LuScB2O6 in R-3, neutral missing lutetium atom (VLu), 40-atom cell
functional: DFT (r2SCAN)
mean outward displacement of first-shell atoms from the defect site: 0.134 Å
largest atomic shift in the host crystal: 0.138 Å

Zr3FeCu(100) surface in C2/m, 7.8 Å film
functional: DFT (LDA)
remark: doubtful: it includes the strain energy of another functional's geometry
surface energy σ: 1.97 J/m^2

FeAg3F7 in Cmmm, substitutional bromine impurity at the fluorine site (BrF) (2-fold site), 14.3% Br
functional: DFT (r2SCAN)
remark: not the ground state; doubtful
⟨dNN⟩ (dopant site, 2-fold coordination): 2.540 Å

RbCaCl3(101) surface in P4/mbm, 4.4 Å film
functional: DFT (r2SCAN)
electron affinity (EA): 1.21 eV

CoNi3Cu2(110) surface in P4mm, 5.2 Å film
functional: DFT (r2SCAN)
mean NN distance: 2.425 Å
vertical distance between the film's topmost and bottommost nuclei: 3.508 Å
shortest interatomic distance d_min: 2.376 Å

merenskyite (PdTe2), substitutional cadmium impurity at the palladium site (CdPd), 16.7% Cd
functional: hybrid DFT (HSE06)
DOS within ~0.4 eV of EF: 0.368 states/eV per atom

Mg12RhIn3 in P4/mmm, substitutional gallium impurity at the indium site (GaIn) (site 2 of 2), 1 in 6
functional: DFT (LDA)
DOS within ~0.4 eV of EF: 0.439 states/eV per atom

C40 TaGe2 in P6422
functional: DFT (PBEsol)
atomic volume: 15.8 Å³ per atom
measured: volume 15.79 Å³/atom (diffraction)

InGa3Al4As8 in Pm, neutral As-on-Ga antisite (site 1 of 3), 32-atom cell, from the pure elements
functional: r²SCAN+SOC
remark: doubtful: it includes the strain energy of another functional's geometry
formation energy: 2.17 eV

Sc4FeGa3 in P4/mmm, (110) surface, 4.5 Å film
functional: DFT (r2SCAN)
work function φ: 3.43 eV

BaAg2SnTeS2Se in P1
functional: MACE-MPA-0 (machine-learned potential)
formation energy from the elements: -0.71 eV/atom

W3MoS4Te4 in Cm, two-dimensional structure, 2 layers
functional: SOGGA
electron affinity (EA): 3.75 eV